Cd3Ir2Ag (P4/mmm)
functional: r2SCAN-L
volume: 17.6 Å³ per atom

La2InSn intermetallic (No. 123)
functional: HSE06 hybrid DFT
volume: 30.6 Å³ per atom

Li2NaSe3S6 (No. 44)
functional: r2SCAN+D3(BJ)-ATM
volume: 21.5 Å³ per atom

cadmium zinc tin arsenide (CdZnSn2As4) (No. 82), under 4.5 GPa
functional: HSE06 hybrid DFT
volume: 25.2 Å³ per atom

Na2LiRhH6 (P-3m1), -1.6% biaxial strain in the (0001) plane
functional: r2SCAN meta-GGA
volume: 11.2 Å³ per atom

calcium aluminum oxide (CaAl2O4) (No. 11), ε_biax = +0.8% in the (001) plane
functional: rigid-ion Morse (force field)
volume: 10.4 Å³ per atom
expt.: unstrained CaAl2O4 (P21/c): volume = 12.76 Å³/atom (diffraction)

GeS2-II
functional: r2SCAN meta-GGA
volume: 24.1 Å³ per atom
expt.: volume = 22.88 Å³/atom (diffraction)

ordered Ta0.5Nb0.5 (No. 227)
functional: DFT-LDA
volume: 17.1 Å³ per atom

Au2Ca2AsP (No. 156)
functional: OFR2
remark: doubtful
volume: 21.1 Å³ per atom

Mg3Rh2Cu (P4/mmm)
functional: DFT-LDA
volume: 14.3 Å³ per atom

Li2SiSe2S (Cc)
functional: r2SCAN meta-GGA
volume: 21.7 Å³ per atom

alpha-N (No. 205)
functional: r2SCAN+D3(BJ)
volume: 21.4 Å³ per atom

SC16 GaAs (No. 205)
functional: PBEsol+D3(BJ)
volume: 20.3 Å³ per atom
expt.: GaAs (F-43m): volume = 22.59 Å³/atom (diffraction)

ScZrN (P-6m2), +0.75% biaxial strain in the (11-20) plane
functional: HSEsol
volume: 15.6 Å³ per atom

cadmium lead telluride (Cd3PbTe4) (No. 25)
functional: HSE06 hybrid DFT
volume: 38.3 Å³ per atom

Ba2Ag3Ga (Pmm2)
functional: HISS
volume: 30.2 Å³ per atom

strontium phosphide (Sr2P) (No. 58)
functional: PET-OMat-S (machine-learned potential)
volume: 38.4 Å³ per atom

aluminum oxide (Al2O3) (No. 160), ε_biax = +1.2% in the (10-10) plane
functional: r2SCAN meta-GGA
volume: 9.1 Å³ per atom
expt.: unstrained Al2O3 (R-3c): volume = 8.47 Å³/atom (diffraction)

calcium vanadium antimonide (CaVSb2) (No. 160)
functional: MACE-MPA-0 (machine-learned potential)
remark: doubtful: it relaxed to a cell whose proportions differ from the given one's by over 8%
volume: 26.3 Å³ per atom

titanium nitride (Ti6N) (No. 65)
functional: HSE12
volume: 15.0 Å³ per atom

Sc2Pd2Zn (Immm)
functional: DFT (PBEsol)
volume: 17.6 Å³ per atom

Ba4AsSe2Cl (No. 10)
functional: r2SCAN meta-GGA
volume: 36.6 Å³ per atom

LaLu2In intermetallic (No. 123)
functional: HSE06 hybrid DFT
volume: 30.1 Å³ per atom

MgHfIrAl intermetallic (No. 216)
functional: r2SCAN meta-GGA
volume: 16.3 Å³ per atom

palladium silicide (Pd3Si2) (No. 166)
functional: HSE06 hybrid DFT
volume: 14.3 Å³ per atom

CdRbSbBr3Cl3 (No. 1)
functional: HSE06 hybrid DFT
volume: 36.2 Å³ per atom

calcium indium chloride (CaInCl3) (No. 63)
functional: r2SCAN meta-GGA
volume: 28.6 Å³ per atom

rubidium sodium sulfide (RbNaS) (No. 129)
functional: DFT-LDA
volume: 25.9 Å³ per atom
expt.: volume = 27.78 Å³/atom (diffraction)

yttrium zinc germanide (YZn2Ge) (No. 123), ε_biax = +1.6% in the (001) plane
functional: DFT (PBEsol)
volume: 18.5 Å³ per atom

cesium yttrium indium chloride (CsYIn2Cl6) (No. 146)
functional: DFT-LDA
remark: doubtful: it relaxed to a cell whose proportions differ from the given one's by over 8%
volume: 30.3 Å³ per atom

HfO2 (Pca21), at 2.5 GPa
functional: PET-OMAD-S+D3(BJ) (machine-learned potential)
volume: 10.6 Å³ per atom
expt.: HfO2 (P21/c) at ambient pressure: volume = 11.53 Å³/atom (diffraction)

HgCd6S6Se (No. 160)
functional: r2SCAN meta-GGA
volume: 25.9 Å³ per atom